PET-OMat-S (machine-learned potential) gives copper(II) telluride (CuTe) (P4_2/mnm, no. 136) a ΔE_f of 0.0 eV atom⁻¹. Experimentally, CuTe (Pmmn) has a formation enthalpy of -23.5 kJ/mol (give or take 0.016, at 298 K, from the electromotive force of cells).

PBEsol gives FeCo2Rh (I-4m2, no. 119) (remark: without LO-TO splitting) a highest optical phonon frequency at Γ of 266 cm⁻¹.

r2SCAN predicts that Nb6WPd (I4/mmm, no. 139) has a DOS within ~0.2 eV of E_F of 0.726 states/eV per atom, a G_VRH of 66.26 GPa, an E_Hill of 178.9 GPa, an elastic tensor component C11 of 295.2 GPa, an elastic tensor component C12 of 161.1 GPa and an elastic tensor component C13 of 147.6 GPa.

r2SCAN gives AgAlTiSe4 (I-4, no. 82) (using the AgAlSnSe4 cell parameters) an electron effective mass m* of 1.06 mₑ.

r2SCAN predicts that MnGe3SSe3 (Cm, no. 8) (remark: not the ground state) has a ΔE_f of -0.3 eV atom⁻¹.

HSE06+D3 predicts that germanium(IV) sulfide (GeS2) (P4_2/nmc, no. 137) (+1% [001] uniaxial strain) has a cell length a of 3.470 Å, a cell parameter along the c axis of 11.58 Å, a theoretical density of 3.259 g/cm3, an average distance from each atom to its closest neighbor of 2.229 Å, a shortest S nearest-neighbour distance of 2.229 Å and a longest S bond length in the first coordination shell of 2.229 Å. Measurements on unstrained GeS2 (P42/nmc) find a = 3.469, c = 10.975 Å (powder, Rietveld refinement). Measurements on unstrained GeS2 (orthorhombic, Fdd2) find a density of 2.94 g/cm³ (single crystal).

PBEsol gives GaAlPAs (Pmm2, no. 25) (at 3 gigapascals) a cell volume per atom of 21 A^3/atom.

MACE-MPA-0 (machine-learned potential) gives Al4PBiSb2 (I-42m) a frequency of the lowest Γ-point optical mode (negative values denote imaginary frequencies) of 51.21 cm⁻¹.

TM predicts that RaHg2P2 (P-3m1, no. 164) has a DOS within ~0.2 eV of E_F of 0.066 states/eV per atom.

PBEsol predicts that Cr3BP (Cmcm, no. 63) has a ΔE_f of -0.3 eV atom⁻¹.

PET-OMat-S (machine-learned potential) gives TiCr5Ga2 (P-4m2) a frequency of the lowest Γ-point optical mode (negative values denote imaginary frequencies) of 115.6 cm⁻¹.

HSE06 predicts that Y6WO12 (R-3, no. 148) (-1% [0001] uniaxial strain) has a calculated min. direct gap of 4.712 eV, an energy difference ΔE with respect to the unstrained lattice of 1.040 meV/atom and a uniaxial stress σ (positive in tension) of -2.311 GPa.

PBEsol gives Nb4W2Mo3 (P-3m1, no. 164) (+0.5% isotropic strain within the (0001) plane) (remark: doubtful) a DOS within ~0.2 eV of E_F of 0.559 states/eV per atom.

PBEsol predicts that Ta2W6NbCr (Amm2, no. 38) has a DOS within ~0.2 eV of E_F of 0.453 states/eV per atom.

HSE06+D3 gives C8H16N2O8S2 (P-1, no. 2) (at 1.5 gigapascals) a calculated min. direct gap of 4.630 eV.

HSE06 predicts that FePt2Ga (P4/mmm) (remark: doubtful: it includes the strain energy of another functional's geometry) has a ΔE_f of -0.6 eV atom⁻¹.

MACE-MPA-0 (machine-learned potential) gives CoNi4Al5 (P3m1, no. 156) a K_0 of 141 GPa.

HSE06 predicts that Ti4CoZn3 (P4/mmm, no. 123) has a cell volume per atom of 15 A^3/atom.

MACE-MPA-0 (machine-learned potential) gives AgCu3Al3 (I4mm, no. 107) a ΔE_f of -0.1 eV atom⁻¹.

LDA (VWN) gives La2AlSi2 (Immm, no. 71) a DOS within ~0.2 eV of E_F of 0.771 states/eV per atom.

PBEsol gives mu-Nb6Fe7 a total magnetic moment per atom of 0.6 Bohr magnetons per atom.

EAM (force field) predicts that Co3Ni7 (Amm2) (-1% uniaxial strain along [100]) has a cell volume per atom of 12 A^3/atom.

r2SCAN+D3(BJ)-ATM predicts that C8H6N2S6 (P2_1/c, no. 14) has an electron effective mass m* of 0.85 mₑ.

r2SCAN predicts that Mg2Pb3S3Se2 (R-3m, no. 166) has a median of the optical transition energies of 4.072 eV.